With HSE06 hybrid DFT, we obtain for rhombohedral ordered Sn0.5Ge1.5C3 (space group R3m) a calculated energy band gap of 0.00 eV.

Calculations on rhombohedral Sb2Te3 (space group R-3m) with OFR2 yield a DOS within ~0.2 eV of EF of 0.292 states/eV per atom.

With vdW-DF3-opt2, we obtain for orthorhombic IrRu5W2 (space group Amm2) an atomic volume of 14.1 Å³ per atom.

With HSE06 hybrid DFT, we obtain for NiRhF6 (space group R-3) (on the lattice of GeRhF6) a net magnetization of 0.38 Bohr magnetons per atom.

With DFT (PBEsol), we obtain for tetragonal FLaO (remark: without LO-TO splitting) a top zone-centre optical mode of 487 1/cm.

Calculations on tetragonal CuTiZr2 (space group P4mm) with LAK yield a DOS within ~0.2 eV of EF of 0.733 states/eV per atom and a Fermi-surface average of vF of 2.338 10⁵ m/s.

With MACE-MPA-0 (machine-learned potential), we obtain for Sr4ZnO5 (space group I4/m) an atomic volume of 16.1 Å³ per atom.

Calculations on MoTi2SnS8 (space group P3m1) with rVV10 (remark: without LO-TO splitting) yield a top zone-centre optical mode of 371 1/cm.

With r2SCAN meta-GGA, we obtain for monoclinic Ba6SSe4 (space group C2/m) (+2% biaxial strain parallel to (100), zero out-of-plane strain) a strain energy per atom of 6.500 meV atom⁻¹ and a direction-averaged in-plane stress σip (positive for tension) of 1.380 GPa.

With GFN1-xTB (tight binding), we obtain for 3C-CSi ((111)-plane biaxial strain: +2%) an orientationally averaged effective hole mass (harmonic average) of 0.762 m0, a strain energy per atom of 13.37 meV atom⁻¹ and a direction-averaged in-plane stress σip (positive for tension) of 9.195 GPa. As measured, unstrained CSi (3C, F-43m) has a hole mass of 0.45 m_e.

Calculations on Pd5CuCd4 (space group P4/mmm) with PET-OMAD-S (machine-learned potential) yield an atomic volume of 15.8 Å³ per atom.

With DFT (PBEsol), we obtain for Cu7Co (space group I4/mmm) a net magnetization of 0.00 Bohr magnetons per atom.

With rSCAN, we obtain for Hf5TiRh4 (space group P4/mmm) a DOS within ~0.2 eV of EF of 0.768 states/eV per atom.

With DFT (PBEsol), we obtain for Cs2CdSi (space group Cmcm) an atomic volume of 38.7 Å³ per atom.

Calculations on Zr2MoGe2 (space group P4/mbm) with r2SCAN+D3(BJ)-ATM yield a calculated energy band gap of 0.00 eV.

With r2SCAN meta-GGA, we obtain for ZrTiN2 (space group P2/m) a calculated energy band gap of 0.00 eV.

Calculations on cubic BaFeO3 (space group Pm-3m) (+2.4% uniaxial strain along [111], other dimensions held) with optPBE-vdW yield a DOS within ~0.2 eV of EF of 0.253 states/eV per atom, a spin polarisation near the Fermi level of -18.22 %, a maximum site-projected spin moment of 2.887 μB, a strain energy per atom of 5.975 meV atom⁻¹ and a stress along the uniaxial loading direction (positive for tension) of 6.436 GPa.

With DFT (PBEsol), we obtain for orthorhombic BaEr2NiO5 (space group Immm) an atomic volume of 13.0 Å³ per atom. In experiments on it, the volume is 13.45 Å³/atom (diffraction).

Calculations on trigonal CdMgSe6Zn4 (space group P3m1) (-2.25% axial strain in the [1-100] direction) with MS-PBEl yield a CBM effective mass of 0.12 m0.

Calculations on orthorhombic Al3Ga4N4P3 (space group Imm2) (+1.5% axial strain in the [010] direction) with r2SCAN+rVV10 yield a strain energy per atom of 1.988 meV atom⁻¹ and a stress along the uniaxial loading direction (positive for tension) of 2.949 GPa.

With DFT (PBEsol), we obtain for MoRh2Al5 (space group Cm) an atomic volume of 14.4 Å³ per atom.

With PET-OMat-S (machine-learned potential), we obtain for Nb3Mn5Co3Ga (space group P3m1) a G_Hill of 77.54 GPa, a Hill-averaged Young's modulus of 204.5 GPa, a C11 of 301.0 GPa, a C12 of 133.6 GPa, a C13 of 126.3 GPa and a C33 of 315.6 GPa.

With TASK, we obtain for alpha-O3SiSr a calculated minimum direct band gap of 7.466 eV.

Calculations on orthorhombic In2NiPd (space group Pmm2) with GAM yield an atomic volume of 17.3 Å³ per atom.